DFT results

Calculations on monoclinic BaCd2I6 (space group P2/c, no. 13) with r2SCAN+rVV10 yield a total (electronic + ionic) dielectric constant of 8.0.

With HSE, we obtain for La2NBr2Cl (space group Ibam) a computed minimum direct band gap of 4.21 eV.

With r2SCAN+rVV10, we obtain for SrHfSeS2 (space group Pnma) a signed distance to the hull of all other phases (positive above) of 0 meV atom⁻¹.

With r²SCAN, we obtain for PrPd4Ag5 (space group P4/mmm) a B0 of 116 GPa.

Calculations on D019 Fe3Sn with GGA-PBEsol yield an average current spin polarisation with electron–phonon scattering alone of 55 %, a largest phonon-limited transport spin polarisation along any direction of 56 %, a magnitude of the mean spin polarization P of the phonon-limited conductivity of 55 % and a lowest principal resistivity ρ_min at room temperature (phonon scattering only) of 13.21 uOhm cm.

With r²SCAN, we obtain for PrMgCu2 (space group P63/mmc) (remark: 4f moments left out) a net magnetization of 0.00 Bohr magnetons per atom.

Calculations on tetragonal SrPd2Ge2 (space group I4/mmm, no. 139) with r²SCAN yield a total solar absorptance of a smooth, flat surface of 40 %, a plasmonic quality factor −ε1/ε2 at 633 nm of 0.40, a reflectance R at λ = 633 nm of 55 %, a luminous transmittance in daylight (10 nm film) of 50 % and a reflectance difference between polarizations at 633 nm of 21 points.

Calculations on SnP (space group I4mm) with r²SCAN yield a mass per unit volume of 5.55 g/cm3, a signed distance to the hull of all other phases (positive above) of 17 meV atom⁻¹ and a DOS(EF) of 0.24 per eV per atom. In experiments on it, the density is 5.68 g/cm³ (GeP type, tetragonal, high-pressure phase quenched to ambient, powder X-ray diffraction).

With HSE, we obtain for KVMoO6 (space group Cm) a computed minimum direct band gap of 4.35 eV.

Calculations on orthorhombic InGa2BO6 (space group Pnma, no. 62) with r²SCAN yield a formation enthalpy of -2.13 eV/atom.

Calculations on rhombohedral Sr3Mg2Au2Te2 (space group R-3m, no. 166) with r2SCAN+rVV10, from the optical spectrum yield a Drude plasma frequency of 2.57 eV.

Calculations on orthorhombic AgLu2CuSe4 (space group Pmn2_1, no. 31) (spin polarization neglected) with r2SCAN+D4 yield a mass per unit volume of 7.51 g/cm3.

With GGA-PBEsol, we obtain for ZnB2N2 (space group P-3m1) (wavelength: 633, thickness: 10) a minimum ħω_p over polarizations of 0.01 eV, a width of the transparency window above the lowest plasmon of 0.22 eV, a reflectance R at λ = 633 nm of 25 %, a plasmonic quality factor −ε1/ε2 at 633 nm of 0.00, a L* of 64 and an a* (+ red, − green) of -14.

With r²SCAN, we obtain for cubic Li3Cu3Nb2S8 (space group I2_13, no. 199) a mass per unit volume of 2.86 g/cm3, a signed distance to the hull of all other phases (positive above) of 27 meV atom⁻¹ and an E_coh per atom of 4.31 eV/atom.

With r²SCAN, we obtain for hexagonal BaPt2 (space group P6/mmm, no. 191) a formation enthalpy of -0.85 eV/atom.

Calculations on tetragonal BaBeGeO4 (space group I-4, no. 82) with r²SCAN yield an atomic volume of 14.6 Å3/atom.

With r2SCAN+rVV10, we obtain for tetragonal InSnF5 (space group P4, no. 75) a maximum phonon frequency ω_max at the Gamma point (no NAC) of 539 cm-1, a position of the strongest Raman peak between 120 and 400 cm⁻¹ of 131 cm-1, an absolute Raman efficiency of the dominant line in the 120–400 cm⁻¹ window of 14.1 10⁻⁹ per cm and steradian, a combined scattering efficiency of all Raman peaks from 120 to 400 cm⁻¹ (longitudinal optical phonons omitted) of 27.9 10⁻⁹ per cm and steradian and an area of the most intense Raman band in the 120–400 cm⁻¹ range as a percentage of the full-spectrum area of 17 %.

Calculations on orthorhombic MgGaF5 (space group C222_1, no. 20) with r²SCAN yield an ε_inf of 2.14.

Calculations on cubic cesium sodium indium chloride (space group Fm-3m, no. 225) with r2SCAN+rVV10 yield a maximum phonon frequency ω_max at the Gamma point (no NAC) of 298 cm-1, an absolute Raman efficiency of the dominant line in the 120–400 cm⁻¹ window of 109.5 10⁻⁹ per cm and steradian, a combined scattering efficiency of all Raman peaks from 120 to 400 cm⁻¹ (longitudinal optical phonons omitted) of 209.0 10⁻⁹ per cm and steradian and an area of the most intense Raman band in the 120–400 cm⁻¹ range as a percentage of the full-spectrum area of 50 %. Measurements on it find a highest zone-centre phonon of 294.6 cm⁻¹ (single crystal, Raman spectroscopy).

With r²SCAN, we obtain for tetragonal BaInGa3 (space group I4mm, no. 107) an intrinsic resistivity at 300 K of 24.9 uOhm cm.

Calculations on trigonal lead metaantimonate (space group P-31m, no. 162) with HSE yield a net magnetization of 0.00 Bohr magnetons per atom.

With r2SCAN+rVV10, we obtain for monoclinic Bi2O2(C4O4) (space group C2/m, no. 12) a total (electronic + ionic) dielectric constant of 14.9.

Calculations on rhombohedral GaAlO3 (space group R3m, no. 160) (temperature: 300, carriers: electrons, doping: 19) with r2SCAN's bands with HSE06's correction to the gap (with spin-orbit coupling) yield a computed band gap with SOC of 4.91 eV. Experiment gives GaAlO3 (alloy, R-3c) a band gap of 6.45 eV (film, XPS energy-loss onset).

Calculations on Sm3SbO7 (space group Amm2) with r²SCAN (remark: without LO-TO splitting) yield a top zone-centre optical mode of 789 cm-1.

Calculations on rhombohedral PbBi2Te2Se2 (space group R-3m, no. 166) with HSE yield a computed minimum direct band gap of 0.60 eV.

With r2SCAN+rVV10, we obtain for monoclinic AgHgAuS2 (space group P2_1/m, no. 11) a mass per unit volume of 8.27 g/cm3, a signed distance to the hull of all other phases (positive above) of 16 meV atom⁻¹ and an E_coh per atom of 2.92 eV/atom.

With r²SCAN, we obtain for orthorhombic strontium gallate (space group Cmcm, no. 63) a net magnetization of 0.00 Bohr magnetons per atom.

Calculations on rhombohedral strontium hexafluoroplumbate (space group R-3, no. 148) with GGA-PBEsol yield a mass per unit volume of 6.24 g/cm3.

With GGA-PBEsol, we obtain for zinc-blende BeSe (space group F-43m) a PBEsol orientation-averaged coefficient of linear thermal expansion α at room temperature in the full quasiharmonic approximation of 7.4 ppm/K and a proportion of the expansion from γ > 0 modes offset by γ < 0 modes at room temperature in PBEsol of 1 %.

With HSE, we obtain for RbBaInAs2 (space group C2/m) a computed minimum direct band gap of 1.78 eV, a mass per unit volume of 4.69 g/cm3 and a signed distance to the hull of all other phases (positive above) of 27 meV atom⁻¹.

With r²SCAN, we obtain for RaGaReN4 (space group I-4) a net magnetization of 0.00 Bohr magnetons per atom.

With GGA-PBEsol, we obtain for tetragonal LaNi2GeP (space group I4mm, no. 107) a lowest principal resistivity ρ_min at room temperature (phonon scattering only) of 14.38 uOhm cm, a ratio of the largest to the smallest principal resistivity of 2.18, a phonon-limited electrical resistivity at 77 K from the Ziman formula of 3.74 uOhm cm, a phonon-limited TCR at room temperature of 0.36 % per K, a Drude relaxation time at room temperature of 11.1 fs and a PBEsol plasma energy of 4.43 eV.